strontium aluminum tantalate [No. 225], on the lattice of Ba2AlTaO6 by DD-r2SCANH -> computed lowest direct band-gap energy E_dir 6.146 eV
rhombohedral BiAlO₃, +4.5% shear strain between [1-100] and [11-20] by DD-RSH-CAM -> computed lowest direct band-gap energy E_dir 4.465 eV
LiSrN [No. 131] by HSE03 -> computed lowest direct band-gap energy E_dir 1.567 eV
ZrSn₃S₇Se [No. 156], +1.12% shear strain between [11-20] and [1-100] by r2SCAN+D3(BJ) -> computed lowest direct band-gap energy E_dir 1.448 eV
Ca₄BiS₂I [No. 139] by HSE06 -> computed lowest direct band-gap energy E_dir 1.892 eV, harmonic mean of the directional hole effective masses 0.420 m_e
Mg3Zn2O5 [C2/m], +1.5% biaxial strain in the (010) plane, other dimensions held by HSE06 -> computed lowest direct band-gap energy E_dir 4.530 eV, energy difference ΔE with respect to the unstrained lattice 5.518 meV atom⁻¹, average of the two in-plane principal stresses (tension taken as positive) 6.020 GPa
ZnAl2Te4 [I-4] by PBEsol+D3(BJ) -> computed lowest direct band-gap energy E_dir 1.696 eV
CdInGaSe₂Te₂ [No. 5], -2.4% uniaxial strain along [001] by r2SCAN+SOC -> computed lowest direct band-gap energy E_dir 1.240 eV
InGa2AlO6 [R-3], +0.75% biaxial strain in the (0001) plane by DD-RSH-CAM -> computed lowest direct band-gap energy E_dir 5.967 eV
Ba₂MgF₆ [No. 164] by WC -> computed lowest direct band-gap energy E_dir 7.530 eV
aluminum nitride [No. 216], +2% biaxial strain in the (001) plane by GW (G0W0 from PBE) -> computed lowest direct band-gap energy E_dir 5.348 eV [measured: AlN (F-43m): smallest direct gap 5.93 eV (film, spectroscopic ellipsometry)]
Ga₄AlP₄Sb [No. 44], -2% biaxial strain in the (001) plane by TASK -> computed lowest direct band-gap energy E_dir 1.523 eV
TaRuAs [No. 216], +3% biaxial strain in the (111) plane by PBEsol+SOC -> computed lowest direct band-gap energy E_dir 0.546 eV
KLiO [No. 64], +2.25% shear strain between [100] and [010] by evGW0@r2SCAN -> computed lowest direct band-gap energy E_dir 5.075 eV
ZnO [F-43m] by HSE06 -> computed lowest direct band-gap energy E_dir 2.349 eV [measured: band gap 3.27 eV (zinc blende)]
CsRbK2Au2Sb2 [Pm], -0.5% biaxial strain in the (001) plane by r2SCAN -> computed lowest direct band-gap energy E_dir 1.319 eV